[PBE] trigonal Sn2GeSeTe2 in P3m1 (remark: doubtful: it includes the strain energy of another functional's geometry): formation energy = -0.24 eV per atom
[PBEsol] SnSi2O6 in C222, +3% biaxial strain in the (001) plane: calculated Eg^dir = 3.298 eV
[r²SCAN] ZnS in P63/mmc: calculated Eg^dir = 2.376 eV; vs expt.: ZnS (sphalerite, F-43m): band gap = 3.6 eV (at Γ)
[PBE+SOC] cubic Na2CdGe in F-43m, at the lattice parameters of Na2CdPb: average DOS within approximately ±0.2 eV of the Fermi level = 0.207 states/eV per atom, average Fermi velocity = 5.480 10⁵ m/s
[r²SCAN+rVV10] monoclinic Lu2GaAlO6 in Cm: average electron effective mass = 0.37 m0
[LDA] orthorhombic Na2Bi2Se3S in Imm2: length of lattice vector a = 5.728 angstrom, b = 5.780 angstrom, c = 11.78 angstrom, density ρ = 6.242 g/cm3, avg. NN distance rNN = 2.842 angstrom
[PBEsol] rhombohedral Y3AlO6 in R3: Hill shear modulus = 70.46 GPa, Young's modulus (Voigt–Reuss–Hill average) = 183.3 GPa, C11 = 295.1 GPa, C12 = 147.8 GPa, C13 = 95.39 GPa
[PBE+D3(BJ)] orthorhombic Cu2SnP2Cl2 in Fmm2, +2.4% axial strain along [001] at fixed cross-section: avg. NN distance rNN = 2.342 angstrom, minimum first-shell coordination distance d_min of P = 2.130 angstrom, longest P–neighbour distance in the first coordination sphere = 2.254 angstrom
[MACE-MPA-0 (machine-learned potential)] tetragonal RuNb2N3 in I4/mmm (remark: doubtful: it relaxed to a cell whose proportions differ from the given one's by over 8%): volume per atom = 10.7 A^3/atom
[PBEsol] trigonal Al3PAsSb in P3m1: average electron effective mass = 0.33 m0
[PBEsol] monoclinic GeSiO4 in P2, -1.5% axial strain along [001] at fixed cross-section: softest optical mode frequency at q = 0 (negative if unstable) = 63.00 1/cm, ε∞ (isotropic average) = 2.840, n_avg (long-wavelength limit, mean over directions) = 1.685
[PBE+D3(BJ)] trigonal HfSTe in P3m1, +2% axial strain along [11-20] at fixed cross-section: average DOS within approximately ±0.2 eV of the Fermi level = 0.186 states/eV per atom, average Fermi velocity = 3.615 10⁵ m/s, E_strained − E_unstrained = 2.736 meV/atom, uniaxial stress (+ tensile, − compressive) = 1.904 GPa
[MACE-MPA-0 (machine-learned potential)] trigonal Li2SnN2 in P-3m1: volume per atom = 10.4 A^3/atom
[PET-MAD-S 1.6 (machine-learned potential)] MgZnO2 in C2/m, +1.5% biaxial strain in the (001) plane: E_strained − E_unstrained = 4.039 meV/atom, average in-plane normal stress (+ tensile, − compressive) = 4.372 GPa
[PBEsol] trigonal SnSi3 in P3m1, uniaxially strained by +1.2% along [1-100]: E_strained − E_unstrained = 1.052 meV/atom, uniaxial stress (+ tensile, − compressive) = 1.353 GPa
[PBEsol] orthorhombic Mn2FeCo in Pmm2, uniaxially strained by -1% along [001] (remark: doubtful): calculated band-gap energy = 0.00 eV
[PBE0@PBE] beta-K2Hg3Ge2S8, under +2.25% shear between [001] and [010]: calculated band-gap energy = 3.14 eV; vs expt.: unstrained K2Hg3Ge2S8 (C2): band gap = 2.7 eV
[PBE] MgHgO2 in P3m1 (remark: without LO-TO splitting): highest optical phonon frequency at Γ = 548 1/cm
[GW (G₀W₀@PBE)] monoclinic ZrMoO5 in Pm, under biaxial strain of +2% in the (010) plane: calculated band-gap energy = 2.25 eV
[PBEsol] orthorhombic Co2IrAl in Immm: average DOS within approximately ±0.2 eV of the Fermi level = 1.046 states/eV per atom, average Fermi velocity = 2.284 10⁵ m/s, spin polarisation in the vicinity of the Fermi level = -54.12 %, largest local magnetic moment (spin contribution) = 1.537 μB, direction-averaged Drude plasma frequency = 4.372 eV, orientationally averaged ρλ figure of merit = 8.918 10⁻¹⁶ Ω m²
[PET-MAD-S 1.6 (machine-learned potential)] SnSiO4 in Pc, +3% uniaxial strain along [010]: volume per atom = 17.7 A^3/atom
[EAM (force field)] Heusler ZrCu2Al: volume per atom = 15.2 A^3/atom
[rSCAN] orthorhombic NbTi3Si2Ge2 in Pmmm: average DOS within approximately ±0.2 eV of the Fermi level = 0.540 states/eV per atom
[PBEsol] tetragonal SrBaF4 in P4/mmm: softest optical mode frequency at q = 0 (negative if unstable) = 106.3 1/cm, ε∞ (isotropic average) = 2.353, n_avg (long-wavelength limit, mean over directions) = 1.534, extraordinary minus ordinary refractive index = 0.003
[PBEsol] 6H-SiC in P63mc, started as P63mc: energy relative to zinc blende = -1.17 meV/atom
[PET-MAD-S 1.6 (machine-learned potential)] galena (lead monosulfide): volume per atom = 26.8 A^3/atom; vs expt.: volume = 25.98 Å³/atom (200 K, diffraction)
[PBEsol] orthorhombic Ti2Ta2NbVC6 in Amm2, uniaxially strained by -1.5% along [001]: average DOS within approximately ±0.4 eV of the Fermi level = 0.379 states/eV per atom, E_strained − E_unstrained = 4.627 meV/atom, uniaxial stress (+ tensile, − compressive) = -9.902 GPa
[rev-vdW-DF2] trigonal SnPd4Te5Se5 in P3m1, -2.25% axial strain along [1-100] at fixed cross-section: calculated band-gap energy = 0.00 eV
[optB88-vdW] tetragonal Ta2MoC3 in I4/mmm: average DOS within approximately ±0.2 eV of the Fermi level = 0.381 states/eV per atom
[LDA] rhombohedral PbSb2Te4 in R-3m, under biaxial strain of +1.5% in the (0001) plane: volume per atom = 32.0 A^3/atom
[LDA] As2O5 in Fdd2, -1.2% biaxial strain in the (100) plane: average electron effective mass = 0.64 m0
[GFN1-xTB (tight binding)] orthorhombic InAl3P2As2 in Pmm2, uniaxially strained by -1.6% along [100]: volume per atom = 22.5 A^3/atom